bcc W
functional: optB88-vdW
bulk modulus: 303 GPa
experiment: bulk modulus 324 GPa

tetragonal BeLiP [#129], constrained to the LiBeAs lattice
functional: PBE
bulk modulus: 40 GPa

scheelite NbLaO4
functional: PBE
calculated smallest direct gap: 4.173 eV
experiment: NbLaO4 (monoclinic fergusonite, C2/c): band gap 4.35 eV (powder, UV-vis diffuse reflectance)

rhombohedral AlLaO3
functional: MACE-MPA-0 (machine-learned potential)
remark: without LO-TO splitting
highest zone-center phonon frequency: 716 cm⁻¹

cubic In3Li [#221]
functional: LDA
lowest optical phonon at the zone centre (negative if imaginary): 65.63 cm⁻¹

InAlP2 [P3m1]
functional: rSCAN
volume: 23 Å³ per atom

HfSi5Ge5C [Cm]
functional: LDA
remark: doubtful: the gap is so narrow that the bands may be crossed or inverted
calculated smallest direct gap: 0.418 eV

hexagonal VSSe [#187]
functional: r²SCAN
density of states within about 0.2 eV of the Fermi level: 0.238 states/eV per atom
spin polarisation near the Fermi level: -28.82 %
largest spin moment on one atom: 0.988 μB

TaCoAl2 [Fmmm], -0.8% uniaxial strain along [010]
functional: PBEsol
longest distance from Al to its first shell of neighbours: 2.756 Å
mean transverse strain: 0.219 %

Mg2SnSiO6 [R3], +2.4% uniaxial strain along [0001]
functional: r²SCAN
calculated smallest direct gap: 4.463 eV

tetragonal ScInRb2Se4 [#121]
functional: PBEsol
volume: 29 Å³ per atom

rhombohedral ordered Ga0.25Al0.75Sb [#160], -0.75% (0001) biaxial strain
functional: PBE
energy relative to the unstrained cell: 1.207 meV/atom
mean in-plane stress, positive in tension: -0.839 GPa

Ni3Sn-type AlLa3
functional: PBE
density: 5.954 g/cm³
mean distance to the nearest neighbour: 3.308 Å
lattice constant a: 7.228 Å
lattice constant c: 5.470 Å
mean distance from the La site to its 12 nearest neighbours: 3.548 Å
experiment: density 5.971 g/cm³ (hexagonal, X-ray density), a = 7.25 Å (polycrystal, X-ray diffraction)

cubic RuVSi [#216]
functional: PET-OMat-S (machine-learned potential)
elastic constant C11: 154.2 GPa
elastic constant C12: 159.0 GPa
elastic constant C44: 13.72 GPa

hexagonal MnTi2Sr3O9 [#194]
functional: r²SCAN
largest spin moment on one atom: 2.800 μB

tetragonal NiNa2O2 [#139]
functional: MACE-MPA-0 (machine-learned potential)
remark: not the ground state
lowest optical phonon at the zone centre (negative if imaginary): 131.6 cm⁻¹

TaW3Mo3 [Cm], +0.5% biaxial strain in the (001) plane
functional: LDA
density of states within about 0.2 eV of the Fermi level: 0.458 states/eV per atom

moganite (SiO2)
functional: PBEsol
shortest distance from Si to another atom: 1.619 Å

trigonal AlNbTiC [#164], +3.6% uniaxial deformation along [0001]
functional: r²SCAN
density of states within about 0.2 eV of the Fermi level: 0.285 states/eV per atom
energy relative to the unstrained cell: 14.56 meV/atom
uniaxial stress, positive in tension: 9.192 GPa

triclinic Nb4BiAgO12 [#2]
functional: SevenNet-0 (machine-learned potential)
volume: 19 Å³ per atom

tetragonal Y2MgGeO6 [#123], constrained to the MgLa2GeO6 lattice
functional: PBEsol
mean distance to the nearest neighbour: 2.028 Å
mean distance from the Y site to its 12 nearest neighbours: 2.735 Å

orthorhombic NiPtFe2 [#65]
functional: PET-OMat-S (machine-learned potential)
volume: 13 Å³ per atom

tetragonal RbCsFCl [#99], +0.5% uniaxial deformation along [110]
functional: r²SCAN
calculated smallest direct gap: 5.374 eV

cubic IrLaBa2O6 [#225]
functional: PBE
remark: doubtful
density of states within about 0.2 eV of the Fermi level: 0.352 states/eV per atom